First-principles data

- beta-Si3N4, under biaxial strain of +1.5% in the (0001) plane: PET-OMat-S (machine-learned potential) average κ_L at 300 K 157.1 W/mK, 300 K lattice thermal conductivity (LTC) transverse to the c axis 112.7 W/mK, phonon thermal conductivity along the c-axis at 300 K 245.9 W/mK, κ_l,avg (300 K, no isotope scattering) 164.0 W/mK [experimental value: unstrained Si3N4 (P63/m): thermal conductivity = 29 W/(m K) (ceramic, hot-pressed sintered body), thermal conductivity = 69 W/(m K) (in the basal plane, 300 K); unstrained Si3N4 (β, P63/m): thermal conductivity = 180 W/(m K) (single crystal, along c, single grain within a sintered ceramic, thermoreflectance microscopy)]
- NbNa3S2Se2 (space group Fmm2): hybrid DFT (HSE06) unit-cell edge length a 9.559 Å, unit-cell parameter b 11.05 Å, lattice parameter c 7.536 Å, density 3.202 g cm⁻³, ⟨d_NN⟩ 2.550 Å
- AlYMg (space group P63/mmc): LAK calculated VBM–CBM gap 0.00 eV
- Al4Si4Te3S (space group Pm): rVV10 orientationally averaged effective hole mass (harmonic average) 0.384 m_e, Voigt–Reuss–Hill shear modulus 20.25 GPa, VRH-averaged elastic modulus E 50.77 GPa, frequency of the highest optical mode at Γ in the computed cell 469.7 cm⁻¹, enthalpy of mixing ΔH_mix from the R-3m end members AlSiTe and AlSiS 10.84 meV/atom, Poisson's ratio from the Hill-averaged bulk and shear moduli 0.254
- InYO3 (space group Pna21), in the BiInO3 lattice: DFT (r2SCAN) ⟨d_NN⟩ 2.210 Å, avg. NN distance at the Y site (6 neighbors) 2.366 Å
- Al4CuPdCa2 (space group Amm2): hybrid DFT (HSE06) calculated VBM–CBM gap 0.00 eV
- LaYO2F2 (space group P4mm): DFT (LDA) volume per atom 14.1 Å^3/atom
- PSeCl (space group P21/m): DFT (LDA) frequency of the lowest Γ-point optical mode (negative values denote imaginary frequencies) 83.82 cm⁻¹
- InGa3P3Sb (space group R3m), +0.5% biaxial strain in the (0001) plane: GFN1-xTB (tight binding) frequency of the lowest Γ-point optical mode (negative values denote imaginary frequencies) 33.56 cm⁻¹
- PtRuTi (space group P63/mmc): DFT (LDA) enthalpy of formation -0.63 eV per atom
- TiGd3O (space group P-4m2): DFT (r2SCAN) net spin moment 0.35 μB/atom
- Li2ZnSiS4 (space group Pmn21): DFT (r2SCAN) density 2.534 g cm⁻³, ⟨d_NN⟩ 2.217 Å, unit-cell edge length a 7.330 Å, unit-cell parameter b 6.804 Å, lattice parameter c 6.190 Å, avg. NN distance at the Li site (4 neighbors) 2.415 Å
- MnFe3Ta2 (space group R-3m): MACE-MPA-0 (machine-learned potential) Voigt–Reuss–Hill shear modulus 59.54 GPa, VRH-averaged elastic modulus E 162.9 GPa, elastic constant C11 314.5 GPa, elastic constant C12 183.5 GPa, elastic constant C13 149.1 GPa, elastic constant C33 268.9 GPa
- hcp Al (space group P63/mmc): hybrid DFT (HSE06) volume per atom 16.4 Å^3/atom [experimental value: Al (Fm-3m): volume = 16.41 Å³/atom (diffraction)]
- Na2CsSbSeS3 (space group Cm): SOGGA11 (remark: doubtful: it includes the strain energy of another functional's geometry) enthalpy of mixing ΔH_mix from the I-42m end members CsNa2SbSe4 and CsNa2SbS4 4.872 meV/atom
- La2CaBaO5 (space group Immm): DFT (r2SCAN) enthalpy of formation -3.27 eV per atom